Computed values

At the GFN1-xTB (tight binding) level, WSe3 (space group P4/ncc) (-3% biaxial strain in the (001) plane) shows a CBM effective mass of 1.13 m₀.

According to r2SCAN meta-GGA, tungsten molybdenum nitride (WMo2N3) (space group P-3m1) (+2% uniaxial strain along [0001], other dimensions held) has a N(E) within ~0.4 eV of E_F of 0.478 states/eV per atom, an E_strain of 9.137 meV/atom and a σ (uniaxial, tension positive) of 14.56 GPa.

At the PET-OMat-S (machine-learned potential) level, LiCl (space group P63mc) shows a K_0 of 24 GPa. As measured, LiCl (NaCl structure, Fm-3m) has a bulk modulus of 31.68 GPa (298 K, from single-crystal elastic constants).

According to rVV10, Sn3Si4C3Ge4 (space group R3m) has a ΔH_f of 0.39 eV/atom.

According to DFT (PBE), Cd7S2Se5 (space group Immm) (Immm order with 43% unlike pairs) has a ΔH_f of -0.47 eV/atom.

At the DFT (PBEsol) level, Ge3N4 (space group P31c) (-2.4% biaxial strain in the (0001) plane) shows an a of 8.032 Å, a c-axis length of 6.052 Å, a crystal density of 5.381 g/cc, an average nearest-neighbor distance of 1.819 Å, a minimum first-shell coordination distance d_min of N of 1.808 Å and a longest N bond length in the first coordination shell of 1.841 Å. When unstrained Ge3N4 (P31c) is measured, a = 8.202, c = 5.941 Å (powder). When unstrained Ge3N4 (α, P31c) is measured, the density is 5.25 g/cm³.

At the r2SCAN meta-GGA level, cerium tin sulfide (Ce2SnS5) (space group Pbam) shows a maximum site-projected spin moment of 0.828 μ_B. Measurements on it find an ordered moment of 1.15 μB (for Ce, in the basal plane, 1.8 K, SQUID magnetometry).

According to optB88-vdW, tetragonal PbTiO3 (space group P4mm) (+2% biaxial strain in the (110) plane, other dimensions held) has a calculated direct gap E_g,dir of 2.443 eV.